Calculated properties

Ba4CoAu (C2/m, No. 12), keeping the Ba4PtAu lattice by DFT (PBEsol) → Hill-averaged shear modulus G_H 5.36 GPa, E_VRH 13.53 GPa, Voigt-Reuss-Hill Poisson ratio ν_VRH 0.262, polycrystalline longitudinal sound velocity 1.830 km s⁻¹, S-wave velocity of the polycrystalline material 1.039 km s⁻¹, Debye temperature (elastic) 96.77 K
ZrNb2N (P4/nmm) by PET-OMat-S (machine-learned potential) → elastic stiffness constant C44 31.59 GPa, Voigt-Reuss-Hill Poisson ratio ν_VRH 0.373, polycrystalline longitudinal sound velocity 5.697 km s⁻¹, S-wave velocity of the polycrystalline material 2.566 km s⁻¹, Debye temperature (elastic) 345.0 K
Nb3CrC3 (R3m, No. 160), under biaxial strain of -0.75% in the (0001) plane by r2SCAN meta-GGA → electronic DOS in a window of about ±0.2 eV centered on the Fermi energy 0.266 states/eV per atom, E(ε) − E(0) 2.502 meV atom⁻¹, direction-averaged in-plane stress σ_ip (positive for tension) -4.539 GPa
spinel ZnGa2O4 (Fd-3m, No. 227), +1.6% axial strain in the [001] direction by HSE06 hybrid DFT → ρ 6.101 g/cm^3, mean nearest-neighbour distance 1.986 angstrom, d_min(Zn–first shell) 1.985 angstrom, maximum distance from Zn to its first-shell neighbors 1.985 angstrom, average Poisson strain -0.562 %; vs experiment: unstrained ZnGa2O4 (spinel, Fd-3m): density = 6.17 g/cm³ (single crystal)
SrAg2S2 (I41/amd, No. 141) by r2SCAN meta-GGA → formation energy from the elements -1.1 eV/atom
Ti3TaMn4 (Fmmm, No. 69) by DFT (PBEsol) → formation energy from the elements -0.3 eV/atom
CePt2Al3 (P6/mmm, No. 191) by DFT (PBEsol) → formation energy from the elements -0.9 eV/atom
AgFe2GaTe4 (Aem2) by HSE06 hybrid DFT (remark: not the ground state) → magnetic moment 1.0 μB/atom
SrZn2F6 (C2/m) by SevenNet-0 (machine-learned potential) → Hill-averaged shear modulus G_H 20.74 GPa, E_VRH 55.61 GPa, Voigt-Reuss-Hill Poisson ratio ν_VRH 0.341, polycrystalline longitudinal sound velocity 4.637 km s⁻¹, S-wave velocity of the polycrystalline material 2.278 km s⁻¹, Debye temperature (elastic) 306.5 K
Ru5Ni2Si4 (P3m1) by PET-OMat-S (machine-learned potential) → Hill-averaged shear modulus G_H 51.85 GPa, E_VRH 144.3 GPa, elastic stiffness constant C11 333.9 GPa, elastic stiffness constant C12 198.1 GPa, elastic stiffness constant C13 152.5 GPa, elastic stiffness constant C33 321.1 GPa
CoRuHf3Si4 (Cm, No. 8) by PET-OMat-S (machine-learned potential) → lowest zone-centre optic mode frequency (negative when imaginary) 89.99 1/cm
WFe2AuN (P4/mmm, No. 123) by LAK (remark: not the ground state) → volume 13 A^3/atom
GeBi2Te4 (R-3m), -1% biaxial strain in the (10-10) plane by r²SCAN+rVV10 → CBM effective mass 0.11 m0
La2Mn4RhB4 (Fmmm, No. 69) by AM05 → electronic DOS in a window of about ±0.4 eV centered on the Fermi energy 0.717 states/eV per atom, electron spin polarization in an energy window around E_F -19.36 %, maximum atom-resolved spin moment 1.927 Bohr magnetons
MnFe2Sn (P4/mmm, No. 123), keeping the MnFe2Al lattice by optB86b-vdW → magnetic moment 0.2 μB/atom; vs experiment: unstrained MnFe2Sn (P63/mmc): saturation moment per atom = 1.468 μB (polycrystal, 10 K)
GeH3BCl5NSi (P21/m), at 1 GPa by PBEsol+D3(BJ) → calculated energy gap 4.7 eV
Co3CuNi4 (P4/mmm, No. 123) by PBEsol+SOC → electronic DOS in a window of about ±0.2 eV centered on the Fermi energy 0.997 states/eV per atom, maximum atom-resolved spin moment 1.663 Bohr magnetons, max. abs. orbital moment on a single atom 0.079 Bohr magnetons
CsAcTe2 (P63/mmc) by r2SCAN meta-GGA → bulk elastic modulus 24 GPa
Pb2SeTe (P3m1) by r²SCAN+rVV10 → formation energy from the elements -0.4 eV/atom
ZnCdH4F8 (F222, No. 22) by HSE06 hybrid DFT → calculated lowest direct band-gap energy E_dir 7.199 eV
Ta2HfS2Se4 (P3m1, No. 156), pressurized to 3 GPa by r²SCAN+D3(BJ) → electronic DOS in a window of about ±0.2 eV centered on the Fermi energy 0.537 states/eV per atom
FeI3 (P63/mcm, No. 193), keeping the RuI3 lattice by vdW-DF-C09 → electron spin polarization in an energy window around E_F -22.46 %, maximum atom-resolved spin moment 3.224 Bohr magnetons
Ba2SnGeO6 (P4/mmm, No. 123) by MACE-MPA-0 (machine-learned potential) → bulk elastic modulus 136 GPa
H4FeO2Br2 (C2/m), spins up-up-down-down by DFT-LDA → electronic DOS in a window of about ±0.4 eV centered on the Fermi energy 0.346 states/eV per atom, maximum atom-resolved spin moment 3.482 Bohr magnetons, ΔE vs. the FM-start solution -3.064 meV per Fe atom